Computed values

Calculations on Co3Ni3Sn2 (space group #160) with BEEF-vdW yield a formation energy of 0.0 eV/atom.
Calculations on CaAgAs (space group P-6m2) with HSE06 hybrid DFT yield a calculated band gap of 0.0 eV.
Calculations on Sc2CrNi9 (space group #123) with r2SCAN meta-GGA yield a density of 7.783 g/cm³, a mean distance to the nearest neighbour of 2.516 Å, a lattice constant a of 3.620 Å, a lattice constant c of 10.91 Å and a mean distance from the Ni site to its 12 nearest neighbours of 2.564 Å.
With DFT (PBEsol), we obtain for V2NiAl2B2 (space group #65) a density of 5.313 g/cm³, a mean distance to the nearest neighbour of 2.153 Å, a lattice constant a of 2.958 Å, a lattice constant b of 16.61 Å, a lattice constant c of 3.004 Å and a mean distance from the V site to its 6 nearest neighbours of 2.216 Å.
With DFT-LDA, we obtain for a sheet of Zr2S3Se an ionization potential of 6.3 eV.
With HSE06 hybrid DFT, we obtain for BeAs2 (space group #15) (ε_biax = -0.8% in the (001) plane) a longest distance from As to its first shell of neighbours of 2.423 Å and a strain normal to the (001) plane of 0.553 %.
With PET-MAD-S 1.6 (machine-learned potential), we obtain for MgZn2Te3 (space group #44) a volume of 30 Å³/atom.
With DFT (PBEsol), we obtain for lithium orthothiostannate (space group #121) a formation energy of -1.0 eV/atom.
Calculations on PdRu6 (space group R-3m) with PET-OMAD-S (machine-learned potential) yield a formation energy of 0.1 eV/atom.
Calculations on Na6AsPS8 (space group Pm) (+2% uniaxial strain along [001]) with r2SCAN meta-GGA yield a lattice constant a of 6.694 Å, a lattice constant b of 8.422 Å, a lattice constant c of 7.469 Å, a density of 1.973 g/cm³, a mean distance to the nearest neighbour of 2.326 Å and a shortest distance from P to its first shell of neighbours of 2.037 Å.
With DFT (PBEsol), we obtain for Cr3Sn (space group Pm-3n) (on the lattice of Cr3Al) a density of states within about 0.2 eV of the Fermi level of 0.792 states/eV per atom, a shear modulus (Hill average) of 145.1 GPa, a Young's modulus (Hill average) of 384.2 GPa, an elastic constant C11 of 615.4 GPa, an elastic constant C12 of 237.4 GPa and an elastic constant C44 of 121.5 GPa.
Calculations on antifluorite Be2Si with TM yield a formation energy of 0.2 eV/atom.
With r2SCAN+D3(BJ), we obtain for C5H3Cl2HgI2P (space group #15) a hole mass (harmonic mean over directions) of 0.868 m_e.
With HSE06 hybrid DFT, we obtain for Li2ThBi2 (space group P-3m1) (at 3 GPa) a change in volume of -6.345 %.
Calculations on Mn3GeTe4 (space group #121) with r2SCAN meta-GGA (remark: not the ground state) yield a volume of 33 Å³/atom.
With DFT (PBEsol), we obtain for Co13Fe3 (space group #38) a formation energy of 0.0 eV/atom.
Calculations on Pt5Cu7 (space group #8) with SevenNet-0 (machine-learned potential) yield a formation energy of -0.1 eV/atom.
In the lab, C6H6O7 (P212121) at ambient pressure shows a volume of 9.64 Å³/atom (292 K, diffraction). Calculations on C6H6O7 (space group P212121) (at 0.5 GPa) with PET-MAD-S 1.6+D3(BJ) (machine-learned potential) yield a volume of 9 Å³/atom.
With DFT (PBEsol), we obtain for Y2BiS2 (space group I4/mmm) (remark: doubtful: the cell is unstable against strain in DFT) an elastic constant C11 of 41.27 GPa, an elastic constant C12 of 57.48 GPa, an elastic constant C13 of 26.50 GPa, an elastic constant C33 of 57.29 GPa and an elastic constant C44 of -4.94 GPa.
With DFT (PBEsol), we obtain for orthorhombic cesium lead bromide (ε_biax = -1.5% in the (010) plane) an electron effective mass of 0.60 m_e.
Calculations on MoPt2Se5Te (space group #8) with BEEF-vdW (remark: doubtful: it includes the strain energy of another functional's geometry) yield a formation energy of -0.3 eV/atom.
With r2SCAN meta-GGA, we obtain for Sn2Ge5Se7 (space group R-3m) (-1.5% biaxial strain in the (0001) plane) a strain normal to the (0001) plane of 1.316 %.
Calculations on K2MgGeS4 (space group I-42m) with BLYP+D3 yield an electron effective mass of 0.80 m_e.
Calculations on Y3ScAl4 (space group #229) with DFT (PBEsol) yield a volume of 22 Å³/atom.